DFT results

DD-RSH-CAM gives In5GaSe6 [P3m1] a theoretical largest spacing between adjacent energy levels near the Fermi level of 1.332 eV and a theoretical HOMO-LUMO gap of 1.332 eV.
When undoped O3TiZn (R-3) is measured, the band gap is 3.06 eV. BEEF-vdW gives In replacing Ti in LiNbO3-type O3TiZn (1 in 14) a theoretical largest spacing between adjacent energy levels near the Fermi level of 2.956 eV and a theoretical HOMO-LUMO gap of 0.000 eV.
mBJ predicts that Au substituting for Ag in NaAg3S2 [Fd-3m] (1 in 12) has a theoretical largest spacing between adjacent energy levels near the Fermi level of 1.975 eV and a theoretical HOMO-LUMO gap of 1.975 eV.
LDA gives Cl replacing O (next to 1 Ge) in melilite-type Ba2Ge2MgO7 (1 in 14) a theoretical largest spacing between adjacent energy levels near the Fermi level of 2.569 eV and a theoretical HOMO-LUMO gap of 0.000 eV.
HSE06 predicts that MgIn2GeO6 [R3] has a theoretical largest spacing between adjacent energy levels near the Fermi level of 3.760 eV and a theoretical HOMO-LUMO gap of 3.760 eV.
HSE06 gives MgCdS2 [P3m1] a theoretical largest spacing between adjacent energy levels near the Fermi level of 2.896 eV and a theoretical HOMO-LUMO gap of 2.896 eV.
HSE06 gives Cd replacing Hg in orthorhombic HgS2Zn [Pmc2_1] (25% Cd) a theoretical largest spacing between adjacent energy levels near the Fermi level of 1.800 eV and a theoretical HOMO-LUMO gap of 1.800 eV.
Experimentally, undoped Ag2CdGeS4 (orthorhombic) has a band gap of 2.32 eV. DD-r²SCANH gives Fe substituting for Ag in Ag2CdGeS4 [Pmn21] (1 in 8) (remark: doubtful: the moment doesn't fit the electron count, so bands are partly filled on this k-mesh) a theoretical largest spacing between adjacent energy levels near the Fermi level of 0.638 eV, a theoretical HOMO-LUMO gap of 0.000 eV, a total spin moment per cell of 3.25 μ_B and a highest spin magnetic moment among all atomic sites of 3.027 μ_B.
In experiments on NNbO2Sr (alloy, I4/mcm), the band gap is 1.9 eV (optical absorption edge). RS-DDH gives tetragonal NNbO2Sr [P4mm] a theoretical largest spacing between adjacent energy levels near the Fermi level of 3.371 eV and a theoretical HOMO-LUMO gap of 3.371 eV.
HSE06 predicts that Au replacing Hg (site 3 of 3) in trigonal Hg3S6Se2Zn5 [P3m1] (1 in 9) (remark: doubtful: a missing or small moment may come from starting with too little spin, or none) has a theoretical largest spacing between adjacent energy levels near the Fermi level of 0.599 eV and a theoretical HOMO-LUMO gap of 0.000 eV.
mBEEF gives In replacing Ca in brownmillerite Al2Ca2O5 (1 in 8) a theoretical largest spacing between adjacent energy levels near the Fermi level of 2.115 eV and a theoretical HOMO-LUMO gap of 0.630 eV.
HSE06 gives In replacing Cd (site 2 of 4) in tetragonal Cd5Hg3Te8 [P-4] (1 in 10) a theoretical largest spacing between adjacent energy levels near the Fermi level of 0.693 eV and a theoretical HOMO-LUMO gap of 0.000 eV.